Calculated properties

Experiment gives V3O5 (P2/c) an ordered moment of 0.67 μB (for V, 1.5 K, neutron powder diffraction). low-temperature trivanadium pentoxide was studied in HSE06, where its largest local moment equals 1.49 μ_B, its volume magnetization μ<sub>0M</sub> equals 0.14 T and its FM stabilisation energy against the most favourable competing order equals -4 meV per magnetic atom. Within r2SCAN, ordered Zr<sub>0.75</sub>Ti<sub>0.25</sub>Co [Im-3m, no. 229] is found to have a magnetic moment per atom of 0.5 μB/atom. AgBi<sub>2</sub>O<sub>2</sub>Br<sub>3</sub> [I4/mmm, no. 139] was studied in r²SCAN+rVV10, where its elastic shear modulus equals 18.7 GPa and its Young's modulus (Y) equals 50.1 GPa. CaAgBr<sub>3</sub> [P-3m1, no. 164] was studied in HSE06, where its calculated bandgap equals 3.1 eV. Within HSEsol, K<sub>2</sub>AuSb [Cmcm, no. 63] is found to have a volume of 33 Å3/atom. Within PBE, LaMnN<sub>2</sub> [I-42d, no. 122] is found to have a density of 6.66 g/cm3, a formation energy with respect to competing phases of 165 meV per atom, a cohesive energy of the solid of 5.36 eV per atom and an electronic DOS g(E<sub>F</sub>) of 0.25 per eV per atom. LaVF<sub>7</sub> [Pmmn, no. 59] was studied in r²SCAN+rVV10, where its bulk elastic modulus equals 43 GPa. NaPb<sub>2</sub>PdF<sub>11</sub> [P1, no. 1] was studied in r2SCAN, where its volume equals 15 Å3/atom. Within r2SCAN, BaCaMn<sub>2</sub>Ge<sub>2</sub> [P4/nmm, no. 129] is found to have an enthalpy of formation of -0.6 eV per atom. Within PBE, ordered Ge<sub>0.5</sub>Si<sub>0.5</sub>O<sub>2</sub> [P3<sub>1</sub>21, no. 152] is found to have a calculated min. direct gap of 4.31 eV. Within HSE06, pyroxene-type BiGaO<sub>3</sub> is found to have a calculated min. direct gap of 3.17 eV. Within r2SCAN, Bi<sub>2</sub>SnS<sub>5</sub> [Pbam, no. 55] is found to have an enthalpy of formation of -0.4 eV per atom. Within HSE06, NaY<sub>2</sub>CuTe<sub>4</sub> [R3m, no. 160] is found to have a calculated bandgap of 1.1 eV. Within r²SCAN+U, K<sub>2</sub>CoVO<sub>4</sub>(OH) [Cc, no. 9] is found to have an enthalpy of formation of -1.9 eV per atom. LiHSO<sub>4</sub> (lithium hydrogen sulfate) [P2<sub>1</sub>, no. 4] was studied in PBE, where its volume equals 14 Å3/atom. EuBe<sub>3</sub>Al<sub>2</sub>O<sub>7</sub> [R3m, no. 160] was studied in r2SCAN, where its largest local moment equals 6.84 μ_B, its volume magnetization μ<sub>0M</sub> equals 0.70 T and its FM stabilisation energy against the most favourable competing order equals 2 meV per magnetic atom. Within r2SCAN, NpNi<sub>4</sub>Cd [F-43m, no. 216] is found to have a density of 11.38 g/cm3, a formation energy with respect to competing phases of -23 meV per atom, a cohesive energy of the solid of 4.23 eV per atom and an electronic DOS g(E<sub>F</sub>) of 0.44 per eV per atom. In the lab, MnS (amorphous) shows a formation enthalpy of -213.8 kJ/mol (298 K, pink form). Within HSE06, MnS (manganese monosulfide) [P6<sub>3</sub>mc, no. 186] is found to have an enthalpy of formation of -1.2 eV per atom. As measured, BaCeO3 (perovskite, Pnma) has a band gap of 3.2 eV. Within HSE06, BaCeO3 [Pm-3m] is found to have a calculated bandgap of 4.3 eV. Within HSE06, Ca<sub>3</sub>Bi<sub>6</sub>Te<sub>2</sub>Cl<sub>8</sub> [R-3m, no. 166] is found to have a calculated min. direct gap of 1.81 eV. TlMn<sub>2</sub>CrO<sub>6</sub> [P-1, no. 2] was studied in r²SCAN+rVV10, where its bulk elastic modulus equals 51 GPa. Sc<sub>2</sub>Pt<sub>3</sub>In [P-3m1, no. 164] was studied in r2SCAN, where its calculated bandgap equals 0.0 eV. Within r2SCAN, HfNbIr3Zn [P4/nmm] is found to have an elastic shear modulus of 99 GPa and a Young's modulus (Y) of 261 GPa. As measured, As2O3 (monoclinic, P21/c) has a band gap of 4.0 eV. Within HSE06, As2O3 [Fdd2] is found to have a calculated min. direct gap of 5.07 eV.